formula  space group  case  theory  remark  volume [Å³ per atom]  experiment
Y$_{3}$Si$_{6}$N$_{11}$  P4bm  -  GFN1-xTB (tight binding)  -  13  -
B20 PtAl  P213  at 12 GPa  PBE  -  14  -
silica  P6$_{4}$22  -1.5% uniaxial strain along [1-100]  PET-OMAD-S (machine-learned potential)  -  14  unstrained SiO2 (P6222): volume 13.23 Å³/atom (diffraction)
Ru$_{2}$Ir$_{2}$Co  R3m  +3% uniaxial strain along [0001]  PBEsol  -  13  -
CoNi$_{2}$Si$_{6}$  I4/mmm  -1% biaxial strain in the (110) plane  PBE  -  13  -
CuCo7  P4/mmm  -1.5% biaxial strain in the (001) plane  PBE  -  11  -
V$_{2}$S$_{3}$Se  P$\bar{6}$m2  -1.5% biaxial strain in the (0001) plane  PBE+D3(BJ)  -  17  -
C  Fd-3m  -  PBE  -  6  volume 5.67 Å³/atom (diffraction)
SrGaAl$_{2}$Si  P$\bar{3}$m1  -  PET-MAD-S 1.6 (machine-learned potential)  -  23  -
GeSb2Te4  I-4m2  -  PET-MAD-S 1.6 (machine-learned potential)  -  32  -
hafnium oxide  I4$_{1}$/amd  -  r2SCAN  -  30  HfO2 (P21/c): volume 11.53 Å³/atom (diffraction)
Ni2Al  P-3m1  +1% biaxial strain in the (11-20) plane  MEAM (force field)  doubtful: this method may have relaxed the cell to another structure than the given one  12  -
L11 NiCu  R-3m  -2.4% biaxial strain in the (0001) plane  MACE-MPA-0 (machine-learned potential)  -  11  -
SnBi2Sb2Te7  P-3m1  at 1.5 GPa  PBE+D3(BJ)  -  31  -
rutile MgF2  P42/mnm  -  PBE  -  11  volume 10.87 Å³/atom (diffraction)
InGa$_{3}$Se$_{3}$S  P3m1  +2% biaxial strain in the (0001) plane  r²SCAN+D3(BJ)  -  26  -
NbRuB  P$\bar{6}$2m  -  PBE  -  12  -
GaAl2PAs2  Cm  -  PET-OMat-S (machine-learned potential)  -  23  -
CdZnW$_{2}$O$_{8}$  P2  +0.8% biaxial strain in the (100) plane  PBEsol+U  -  12  -
GeC3Si6  Cm  -  PBEsol  -  14  -
GaSb3N4  P-43m  -  PBE  -  17  -
Cu$_{4}$In$_{3}$GaO$_{8}$  P2/m  +3% uniaxial strain along [100]  PET-OMAD-S (machine-learned potential)  -  13  -
Sn$_{5}$ZnO$_{6}$  Pmm2  -1% uniaxial strain along [010]  PET-OMat-S+D3(BJ) (machine-learned potential)  -  17  -
Ta$_{3}$NbRu$_{4}$  Pmmm  at 3 GPa  r2SCAN  -  16  -